First-principles data

## Sc4SbTe4 (space group C2/m, No. 12), uniaxial strain ε = -3% along [001]
GGA-PBEsol results
volume: 26.2 Å³/atom

## Zn4HgTe5 (space group R3m, No. 160)
PBEsol0+SOC results
volume: 29.0 Å³/atom

## Sr3CaZn2N3Cl3 (space group Cm)
PET-MAD-S 1.6+D3(BJ) (machine-learned potential) results
volume: 19.2 Å³/atom

## TiGe2 (space group I4/mmm, No. 139)
rMS-RPBEl results
volume: 16.1 Å³/atom
experiment: TiGe2 (Fddd): volume = 15.97 Å³/atom (diffraction)

## ZrNbVN3 (space group P-3m1, No. 164)
r²SCAN+rVV10 results
volume: 10.4 Å³/atom

## Rb2NaIrF6 (space group Fm-3m)
LDA results
volume: 14.3 Å³/atom

## Pb5GeSn4 (space group I-4m2), at 4 GPa
PET-OMat-S (machine-learned potential) results
volume: 35.0 Å³/atom

## LiNbTe2 (space group P63/mmc, No. 194)
LDA results
volume: 21.9 Å³/atom

## Pd2CoNi (space group C2/m, No. 12)
r²SCAN results
volume: 13.2 Å³/atom

## wurtzite ZnO (space group P63mc, No. 186), under biaxial strain of -0.75% in the (10-10) plane
r²SCAN+D4 results
volume: 11.6 Å³/atom
experiment: unstrained ZnO (P63mc): volume = 11.90 Å³/atom (293 K, diffraction)

## Ca3GeS4 (space group Pmm2, No. 25)
PET-OMat-S (machine-learned potential) results
volume: 22.9 Å³/atom

## Cd2Mg3S2Te3 (space group R3m, No. 160), under biaxial strain of +1% in the (0001) plane
rSCAN results
volume: 30.3 Å³/atom

## Al4N3P (space group Pm, No. 6), under biaxial strain of -1.5% in the (001) plane
PET-OMAD-S (machine-learned potential) results
volume: 12.3 Å³/atom

## ZrGe2O6 (space group P-31m, No. 162)
PET-MAD-S 1.6 (machine-learned potential) results
volume: 10.5 Å³/atom

## ScGaAl2N4 (space group P2/m)
GGA-PBEsol results
volume: 9.3 Å³/atom

## HfZr2N (space group C2, No. 5), uniaxial strain ε = -0.5% along [100]
GGA-PBEsol results
volume: 17.5 Å³/atom

## Zr2Co (space group I4/mcm)
r²SCAN results
volume: 18.4 Å³/atom
experiment: volume = 18.62 Å³/atom (diffraction)

## Pd4PtAg4 (space group I4/mmm, No. 139)
PET-OMat-S (machine-learned potential) results
volume: 16.3 Å³/atom

## MgGaBi (space group F-43m, No. 216)
GGA-PBEsol results
volume: 26.2 Å³/atom

## delafossite PdCoO2 (space group R-3m, No. 166), under biaxial strain of +1.6% in the (10-10) plane
PET-OMat-S (machine-learned potential) results
volume: 10.7 Å³/atom

## InAl3P3Sb (space group Pmm2), +1.5% biaxial strain in the (001) plane
r²SCAN results
volume: 24.1 Å³/atom

## ZrVSe3Te (space group P3m1)
r²SCAN+rVV10 results
volume: 24.7 Å³/atom

## Ta4Ge3P (space group C2, No. 5)
OFR2 results
volume: 17.0 Å³/atom

## BaCo2F6 (space group P-31m), +1.6% uniaxial strain along [11-20]
MACE-MPA-0 (machine-learned potential) results
volume: 16.6 Å³/atom